First-principles data

| crystal | symmetry | system | theory | remark | mean atomic volume [Å³/atom] | measured |
|---|---|---|---|---|---|---|
| BaLaFe<sub>4</sub>O<sub>7</sub> | I-4, No. 82 | - | SevenNet-l3i5 (machine-learned potential) | - | 15.3 | - |
| Pd<sub>7</sub>Cd | Fm-3m, No. 225 | +2.4% biaxial strain parallel to (110) | PET-OMat-S (machine-learned potential) | - | 16.3 | - |
| Cu3Au-type Pd<sub>3</sub>Sn | - | +1.5% biaxial strain parallel to (111) | PET-OMAD-S (machine-learned potential) | - | 15.9 | unstrained Pd3Sn (Pm-3m): volume 15.61 Å³/atom (diffraction) |
| MnNi<sub>10</sub> | C2/m, No. 12 | +3.6% uniaxial deformation along [010] | SevenNet-0 (machine-learned potential) | - | 11.0 | - |
| C<sub>8</sub>H<sub>6</sub>Br<sub>4</sub> | P-1, No. 2 | at a pressure of 6 GPa | rVV10 | - | 11.6 | C8H6Br4 (P-1) at ambient pressure: volume 14.70 Å³/atom (100 K, diffraction) |
| Li<sub>2</sub>Sc<sub>2</sub>SiS<sub>6</sub> | Cc, No. 9 | - | MACE-MPA-0+D3(BJ) (machine-learned potential) | doubtful: it relaxed to a cell whose proportions differ from the given one's by over 8% | 20.1 | - |
| Hf<sub>3</sub>Ta<sub>2</sub>NbN<sub>6</sub> | P3m1, No. 156 | - | GGA-PBEsol | - | 10.9 | - |
| YAuTe<sub>2</sub> | P-3m1, No. 164 | - | SCAN | - | 27.5 | - |
| LiZrRhPb | F-43m, No. 216 | - | revTPSS | - | 17.1 | - |
| body-centered cubic Nb | - | - | CHGNet 0.3.0 (machine-learned potential) | - | 18.5 | volume 18.07 Å³/atom (diffraction) |
| WMo3VC5 | Amm2 | -1% uniaxial strain along [001] | GGA-PBEsol | - | 9.9 | - |
| D03-ordered Fe<sub>3</sub>Al | - | - | EAM (force field) | - | 12.5 | - |
| Nb4ZrFe5 | P4/mmm | at 6 GPa | r²SCAN | - | 14.4 | - |
| CaPt<sub>2</sub>Au<sub>4</sub> | I4/mmm, No. 139 | +1.2% uniaxial deformation along [110] | PET-OMat-S (machine-learned potential) | - | 19.1 | - |
| Cd<sub>3</sub>SbBr<sub>3</sub> | Pm, No. 6 | - | r²SCAN | - | 36.4 | - |
| Ga<sub>6</sub>AsP<sub>5</sub> | R3, No. 146 | - | GGA-PBEsol | - | 20.5 | - |
| HgAsSb | P3m1, No. 156 | +1% biaxial strain parallel to (0001) | DFT-LDA | doubtful: it relaxed to a cell whose proportions differ from the given one's by over 8% | 24.3 | - |
| Ga<sub>3</sub>AlP<sub>2</sub>SbAs | P1, No. 1 | at a pressure of 1 GPa | PET-MAD-S 1.6+D3(BJ) (machine-learned potential) | - | 22.3 | - |
| Ca2MgAg4Zn3 | P-4m2 | - | PET-MAD-S 1.6 (machine-learned potential) | - | 20.7 | - |
| Hf<sub>4</sub>C<sub>3</sub>O | R-3m, No. 166 | - | BEEF-vdW | - | 12.5 | - |
| SbB<sub>2</sub>NAs<sub>2</sub> | Imm2, No. 44 | at a pressure of 1 GPa | rev-vdW-DF2 | - | 15.2 | - |
| Ba<sub>2</sub>Mg<sub>6</sub>Si<sub>2</sub>Ge | Cm, No. 8 | - | r²SCAN | - | 26.0 | - |
| Ta<sub>2</sub>V<sub>2</sub>CrRh | P2/m, No. 10 | - | r²SCAN | - | 14.7 | - |
| L21 TiFe<sub>2</sub>Ga | - | -1.5% biaxial strain parallel to (001) | GGA-PBEsol | - | 11.7 | unstrained TiFe2Ga (Fm-3m): volume 12.54 Å³/atom (diffraction) |
| Ti<sub>2</sub>CoSi<sub>2</sub> | P4/mbm, No. 127 | - | HSE | - | 13.4 | - |
| Zn<sub>3</sub>Cd<sub>3</sub>SSe<sub>5</sub> | P3m1, No. 156 | - | GGA-PBEsol | - | 24.7 | - |
| Bi2Si3O9 | P63/m | at 6 GPa | r²SCAN | - | 12.8 | - |
| BAl<sub>3</sub>N<sub>3</sub>Sb | P3m1, No. 156 | - | rev-vdW-DF2 | - | 13.2 | - |
| KBaSb | P-62m | - | r²SCAN | - | 41.0 | - |
| C<sub>12</sub>H<sub>8</sub>N<sub>2</sub>O<sub>4</sub> | P-1, No. 2 | at a pressure of 1 GPa | r²SCAN+D3(BJ) | - | 8.7 | C12H8N2O4 (P-1) at ambient pressure: volume 9.78 Å³/atom (298 K, diffraction) |
| GaAl<sub>4</sub>N<sub>2</sub>P<sub>3</sub> | R3m, No. 160 | -1.6% biaxial strain parallel to (10-10) | r²SCAN | - | 16.0 | - |
| C<sub>38</sub>H<sub>22</sub> | P2<sub>1</sub>/c, No. 14 | at a pressure of 0.5 GPa | PET-MAD-S 1.6+D3(BJ) (machine-learned potential) | - | 9.9 | C38H22 (P21/c) at ambient pressure: volume 10.64 Å³/atom (173 K, diffraction) |